Calculated properties

Task: estimate the PET-OMat-S (machine-learned potential) result for rhombohedral PtAu2AgIn2 (R3m).
Answer: volume 22.0 Å3/atom

In the lab, InAs (F-43m) at ambient pressure shows a volume of 27.79 Å³/atom (diffraction).
Task: estimate the GFN1-xTB (tight binding) result for rock-salt indium(III) arsenide (at 4 gigapascals).
Answer: volume 18.7 Å3/atom

Q: What does r2SCAN+D3(BJ) give for monoclinic HgTeSe2 (C2/m)?
A: The volume is 27.5 Å3/atom.

Task: estimate the vdW-DF2 result for trigonal RhTeBr (P3m1) (remark: without LO-TO splitting).
Answer: highest optical phonon frequency at Γ 215 cm^-1

Q: What does HSE06+D3 give for monoclinic C6H6N2O5 (P2_1/c) (at 4 gigapascals)?
A: The computed direct gap Eg,dir is 4.271 eV.

Q: What does DFT-PBEsol give for LiSc2NbO6 (P21/c)?
A: The bulk modulus B0 is 111 GPa.

Experiment gives C6H13ClN2 (Cmc21) at ambient pressure a volume of 8.37 Å³/atom (120 K, diffraction).
Q: What does HSE06+D3(BJ) give for orthorhombic C6H13ClN2 (Cmc2_1) (at 3 gigapascals)?
A: The volume is 7.0 Å3/atom.

Q: What does DFT-PBEsol give for orthorhombic FeIn2 (Fddd) (remark: not the ground state)?
A: The density is 8.637 g/cm3, the average nearest-neighbor distance is 2.730 Å, the lattice constant a is 5.349 Å, the b is 8.898 Å, the lattice constant c is 9.226 Å and the average nearest-neighbor distance at the 10-coordinate In site is 2.939 Å.

Task: estimate the DFT-PBEsol result for rhombohedral LiFeF6 (R-3).
Answer: elastic stiffness coefficient c44 4.73 GPa, maximum site-projected spin moment 2.324 Bohr magnetons, longitudinal sound speed in the polycrystalline material 2.411 km s⁻¹, polycrystalline shear wave velocity 1.345 km s⁻¹ and Debye temperature (elastic) 187.5 K

Q: What does MVS give for tetragonal Fe4Ir2GaSn (P-4m2)?
A: The mean density of states in a window of roughly ±0.2 eV centred on EF is 0.667 states/eV per atom, the electron spin polarization in an energy window around EF is -49.57 % and the maximum site-projected spin moment is 3.125 Bohr magnetons.

Task: estimate the DFT-PBEsol result for rhombohedral Cd4GeTe5 (R-3m).
Answer: volume 26.7 Å3/atom

Task: estimate the SCAN result for hexagonal Mn4CuGaC2 (P-6m2).
Answer: computed E_gap 0.00 eV

Q: What does SevenNet-0 (machine-learned potential) give for Pt3Ni3Zn2 (Pmmm)?
A: The E_form is -0.27 eV/atom.

Task: estimate the DFT-HSE06 result for cubic IrCo (Pm-3m) (lattice fixed to that of IrAl).
Answer: total magnetic moment per atom 1.74 Bohr magnetons per atom

Q: What does SevenNet-l3i5 (machine-learned potential) give for tetragonal RuCu4Au4 (I4/mmm) (remark: doubtful: it relaxed to a cell whose proportions differ from the given one's by over 8%)?
A: The elastic stiffness coefficient c44 is 38.98 GPa, the Poisson's ratio (Voigt–Reuss–Hill average) is 0.422, the longitudinal sound speed in the polycrystalline material is 3.487 km s⁻¹, the polycrystalline shear wave velocity is 1.279 km s⁻¹ and the Debye temperature (elastic) is 175.1 K.

Measurements on unstrained MnN (I4/mmm) find a = 2.994, c = 4.175 Å (synchrotron powder X-ray diffraction).
Task: estimate the DFT-PBEsol result for tetragonal manganese mononitride (MnN) (I4/mmm) (under biaxial strain of +2% in the (100) plane).
Answer: lattice constant c 4.120 Å, density 6.549 g/cm3, average nearest-neighbor distance 2.060 Å, minimum first-shell coordination distance d_min of N 2.060 Å, longest N bond length in the first coordination shell 2.060 Å and lattice strain perpendicular to the (100) planes -1.165 %

Task: estimate the PET-MAD-S 1.6 (machine-learned potential) result for tetragonal Pt4Pd5 (I4/mmm) (at 4 gigapascals).
Answer: volume 15.0 Å3/atom

Task: estimate the DFT-HSE06 result for trigonal Zr3Pt2NiGe3 (P3m1).
Answer: computed E_gap 1.17 eV

Task: estimate the DFT-r2SCAN result for ScZrP2 (R-3m) (+2.4% uniaxial strain along [0001]).
Answer: mean density of states in a window of roughly ±0.2 eV centred on EF 0.377 states/eV per atom, Fermi-surface average of vF 6.371 10⁵ m/s, strain energy 4.781 meV/atom and uniaxial stress (tension positive) 3.542 GPa

Task: estimate the SevenNet-0 (machine-learned potential) result for trigonal BaGdO6I (P312).
Answer: bulk modulus B0 71 GPa

Task: estimate the DFT-PBEsol result for tetragonal MnCo2InN (P4/mmm) (under uniaxial strain of -0.8% in the [001] direction).
Answer: mean density of states in a window of roughly ±0.2 eV centred on EF 1.114 states/eV per atom, electron spin polarization in an energy window around EF -15.88 %, maximum site-projected spin moment 1.950 Bohr magnetons, magnetocrystalline anisotropy energy (MAE, easy axis positive) -0.015 meV/atom, volumetric magnetocrystalline anisotropy Kmc (positive for easy axis, negative for easy plane) -0.217 MJ/m³ and orbital part of the moment on the most strongly magnetic element 0.028 Bohr magnetons

Task: estimate the DFT (LDA) result for rhombohedral MnAl2PbO6 (R3) (remark: not the ground state).
Answer: maximum site-projected spin moment 2.910 Bohr magnetons

Task: estimate the PBEsol+DMFT result for trigonal CrVTiN3 (P3m1) (remark: not the ground state).
Answer: largest local d moment surviving at long times in the paramagnet 2.322 Bohr magnetons and largest equal-time local magnetic moment of any d shell 2.693 Bohr magnetons

Q: What does r2SCAN+D3(BJ) give for VSnIrS6 (Cm) (remark: doubtful: the gap is so narrow that the bands may be inverted)?
A: The reciprocal of the direction-averaged inverse hole effective mass is 0.525 m0.